DFT results

With DFT (PBEsol), we obtain for hexagonal Pt₂PbSi₂ [P6₃/mmc] a density of states within about 0.2 eV of the Fermi energy of 0.344 states/eV per atom.
Calculations on tetragonal CoNiAl₂ [I4/mmm] with WC yield a density of states within about 0.2 eV of the Fermi energy of 0.697 states/eV per atom.
Calculations on WTiSiC3 [P3m1] with DFT (r2SCAN) yield a density of states within about 0.2 eV of the Fermi energy of 0.353 states/eV per atom, a GH of 54.16 GPa, a Hill-averaged Young's modulus of 149.7 GPa, a second-order elastic constant C11 of 354.1 GPa, a second-order elastic constant C12 of 141.2 GPa and a second-order elastic constant C13 of 126.8 GPa.
With HISS+SOC, we obtain for Ba2Pt3CuSn4 [P-4m2] (+1.5% uniaxial strain along [001]) a density of states within about 0.2 eV of the Fermi energy of 0.405 states/eV per atom.
With rSCAN, we obtain for tetragonal MoCuAl₂ [P4/mmm] (+1.2% equibiaxial strain in (100)) a density of states within about 0.2 eV of the Fermi energy of 0.645 states/eV per atom, a mean Fermi speed of 3.328 10⁵ m/s, a total energy per atom referenced to zero strain of 2.047 meV per atom and an average in-plane stress (tensile positive) of 1.839 GPa.
Calculations on TaRh3Co3Al [Amm2] (+1.5% shear strain between [001] and [010]) with hybrid DFT (HSE06) yield a density of states within about 0.2 eV of the Fermi energy of 0.482 states/eV per atom, a total energy per atom referenced to zero strain of 1.122 meV per atom and a shear stress σs of 1.870 GPa.
With DFT (r2SCAN), we obtain for tetragonal Ti₃MnPd₄ [P4/mmm] ((001)-plane biaxial strain: -2.4%, cell clamped out of plane) a density of states within about 0.2 eV of the Fermi energy of 0.527 states/eV per atom, a total energy per atom referenced to zero strain of 22.49 meV per atom and an average in-plane stress (tensile positive) of -10.57 GPa.
Calculations on B2 PdAl (uniaxially strained by +1% along [111], zero transverse strain) with rev-vdW-DF2 yield a density of states within about 0.2 eV of the Fermi energy of 0.319 states/eV per atom, a mean Fermi speed of 10.47 10⁵ m/s, a total energy per atom referenced to zero strain of 1.158 meV per atom and a uniaxial stress (tension positive) of 2.637 GPa.
Calculations on L10 NiFe [P4/mmm] with MS-B86bl yield a density of states within about 0.2 eV of the Fermi energy of 0.616 states/eV per atom, a mean Fermi speed of 5.042 10⁵ m/s, a DOS spin polarization near EF of -50.52 % and a largest local spin magnetic moment μ_spin of 2.787 Bohr magnetons. When NiFe (alloy, Fm-3m) is measured, the ordered moment is 2.6 μB (for Fe, neutron diffuse scattering).
Calculations on tetragonal Zr₅Mo₂ [I4/mmm] with r2SCAN+rVV10 yield a density of states within about 0.2 eV of the Fermi energy of 1.101 states/eV per atom.
With hybrid DFT (HSE06), we obtain for RuGe [P6/mmm] a density of states within about 0.2 eV of the Fermi energy of 0.744 states/eV per atom, a second-order elastic constant C11 of 209.0 GPa, a second-order elastic constant C12 of 251.0 GPa, a second-order elastic constant C13 of 132.3 GPa, a second-order elastic constant C33 of 293.5 GPa and a second-order elastic constant C44 of 90.01 GPa.
Calculations on PtNi3SiGe [P-6m2] (on the lattice of CoNi3SiGe) with rSCAN yield a density of states within about 0.2 eV of the Fermi energy of 0.490 states/eV per atom.
With DFT (r2SCAN), we obtain for TlGeTe3 [P21/m] (at 1 GPa) (remark: doubtful: the cells may differ in a second way, such as a distortion that only some of them made, so their differences needn't come from the stated change) a density of states within about 0.2 eV of the Fermi energy of 0.376 states/eV per atom.
With DFT (r2SCAN), we obtain for Ni4CuAl3 [Pmmm] a density of states within about 0.2 eV of the Fermi energy of 0.570 states/eV per atom.
With r2SCAN+rVV10, we obtain for rhombohedral W₂CoNiSi₂ [R3̄m] (constrained to the Ta₂CoNiSi₂ lattice) a density of states within about 0.2 eV of the Fermi energy of 0.958 states/eV per atom.
Calculations on tetragonal Y₂In₂Ge₂N [I4/mmm] with DFT (r2SCAN) yield a density of states within about 0.2 eV of the Fermi energy of 0.314 states/eV per atom.